Computed values

Crystal  Space group  System  Theory  Result  experimental value
Y2PTe2S  P-3m1, #164  under 4 GPa  r2SCAN  relative change in volume ΔV/V0 -5.375 %  -
LiCaAlP2  Pmmm, #47  -  LDA  atomic volume 23 A^3/atom  -
CsPbBrCl2 perovskite  P4/mmm, #123  -  r2SCAN  calculated energy band gap 2.0 eV  CsPbBrCl2 (alloy, Pnma): band gap = 2.88 eV
InBN2  P3m1, #156  -  rev-vdW-DF2  atomic volume 10 A^3/atom  -
HfZr2GeO8  I-4  +0.5% biaxial strain in the (001) plane  PBEsol  calculated minimum direct energy gap 4.261 eV  -
BiGaS2Te  Imm2, #44  -  r2SCAN  atomic volume 33 A^3/atom  -
ZrS2 (zirconium disulphide)  P2_1/c, #14  -0.8% (010) biaxial strain  PBEsol  reciprocal of the direction-averaged inverse hole effective mass 0.426 m₀; energy relative to the unstrained structure 0.863 meV/atom; average of the two in-plane principal stresses (tension taken as positive) -0.638 GPa  -
LaAgOS (lanthanum silver oxysulfide)  P3m1, #156  -  HSE06+D3(BJ)  calculated minimum direct energy gap 1.103 eV  -